First-principles data

CaV2O6 [C2/m]; PBEsol (remark: without LO-TO splitting); ω_max(Γ) 998 cm-1 [observed: highest zone-centre phonon = 958 cm⁻¹ (powder, Raman spectroscopy)]
WC-type BRu, +2.4% (11-20) biaxial strain; r2SCAN (remark: without LO-TO splitting); ω_max(Γ) 510 cm-1
Ba2CaB2O6 [R-3m]; r2SCAN (remark: without LO-TO splitting); ω_max(Γ) 1217 cm-1
monoclinic Ga3NbV2 [C2/m, No. 12]; PET-OMAD-S (machine-learned potential) (remark: without LO-TO splitting); ω_max(Γ) 275 cm-1
FeB-type TiSi [Pnma], +1.6% biaxial strain in the (100) plane; PBEsol (remark: without LO-TO splitting); ω_max(Γ) 447 cm-1
2H-CSi; PBEsol (remark: without LO-TO splitting); ω_max(Γ) 828 cm-1 [observed: CSi (3-layer polytype, F-43m): highest zone-centre phonon = 795 cm⁻¹ (Raman)]
Ga2AlInAs3Sb [Cm], -1% biaxial strain in the (100) plane; PET-OMat-S (machine-learned potential) (remark: without LO-TO splitting); ω_max(Γ) 347 cm-1
tetragonal CaO4Ru [I41/a, No. 88], under biaxial strain of +1% in the (001) plane, other dimensions fixed; HSE06 (remark: without LO-TO splitting); ω_max(Γ) 869 cm-1
tetragonal Br2CdF2Rb2 [I4/mmm, No. 139]; B3LYP+SOC (remark: without LO-TO splitting); ω_max(Γ) 223 cm-1
monoclinic B2O4SSc2Se [Cm, No. 8]; PBEsol (remark: without LO-TO splitting); ω_max(Γ) 1489 cm-1
Cs2SrF4 [I4/mmm], at 4 GPa; r2SCAN (remark: without LO-TO splitting); ω_max(Γ) 449 cm-1
α-N [Pa-3]; MACE-MPA-0+D3(BJ) (machine-learned potential) (remark: without LO-TO splitting); ω_max(Γ) 2418 cm-1 [observed: highest zone-centre phonon = 2328 cm⁻¹ (Raman)]
trigonal Bi2Mn2Sr [P-3m1, No. 164], lattice parameters set to CaMn2Bi2 values; HISS (remark: without LO-TO splitting); ω_max(Γ) 178 cm-1
monoclinic CN2Ti6Zr3 [C2/m, No. 12]; r2SCAN (remark: without LO-TO splitting); ω_max(Γ) 653 cm-1
monoclinic AsCoO4 [C2/m, No. 12], -1.2% (100) biaxial strain; rVV10 (remark: without LO-TO splitting); ω_max(Γ) 644 cm-1
AgAl2O3Cl [Cm]; PBEsol (remark: without LO-TO splitting); ω_max(Γ) 858 cm-1
TiTaGaC [P-3m1], -1.5% biaxial strain in the (0001) plane; MACE-MPA-0 (machine-learned potential) (remark: without LO-TO splitting); ω_max(Γ) 597 cm-1
TiAs2O6F2 [P-3]; HSE06+D3 (remark: without LO-TO splitting); ω_max(Γ) 1002 cm-1
rock-salt HfN [Fm-3m, No. 225], +1.8% shear deformation between [001] and [110]; PET-OMAD-S (machine-learned potential) (remark: without LO-TO splitting); ω_max(Γ) 522 cm-1
tetragonal HgNa2S4Si [I-42m, No. 121]; vdW-DF3-opt2 (remark: without LO-TO splitting); ω_max(Γ) 516 cm-1
trigonal As4Ca3Cd2Cu2 [P-3m1, No. 164]; PET-OMAD-S (machine-learned potential) (remark: without LO-TO splitting); ω_max(Γ) 233 cm-1
monoclinic FePTe [P21/c, No. 14], lattice parameters set to FeAsTe values; HSE06 (remark: without LO-TO splitting); ω_max(Γ) 400 cm-1
trigonal CsF6NaSe [P312, No. 149]; r2SCAN (remark: without LO-TO splitting); ω_max(Γ) 525 cm-1
tetragonal AsHf [P4/nmm, No. 129]; HISS (remark: doubtful: this method may have relaxed the cell to another structure than the given one; without LO-TO splitting); ω_max(Γ) 239 cm-1
tetragonal AlReSi [I4mm, No. 107]; PBEsol (remark: without LO-TO splitting); ω_max(Γ) 475 cm-1
rhombohedral CaCuLa2 [R-3m, No. 166]; r2SCAN (remark: without LO-TO splitting); ω_max(Γ) 137 cm-1
tetragonal As3LiTi2 [P-4m2, No. 115]; r2SCAN (remark: without LO-TO splitting); ω_max(Γ) 416 cm-1
monoclinic Ca6SSe4Te [C2/m, No. 12]; PBEsol (remark: without LO-TO splitting); ω_max(Γ) 254 cm-1
tetragonal As2HfPtSr [I-4m2, No. 119]; PBEsol (remark: without LO-TO splitting); ω_max(Γ) 218 cm-1
tetragonal CaCo2Si2 [I4/mmm, No. 139], +2.4% (001) biaxial strain; HSE06 (remark: without LO-TO splitting); ω_max(Γ) 383 cm-1
tetragonal Ge2RhRuSr2 [P-4m2, No. 115]; PET-OMat-S (machine-learned potential) (remark: doubtful: it relaxed to a cell whose proportions differ from the given one's by over 8%; without LO-TO splitting); ω_max(Γ) 251 cm-1
ZrV2CuN [P4/mmm]; PET-OMAD-S (machine-learned potential) (remark: without LO-TO splitting); ω_max(Γ) 755 cm-1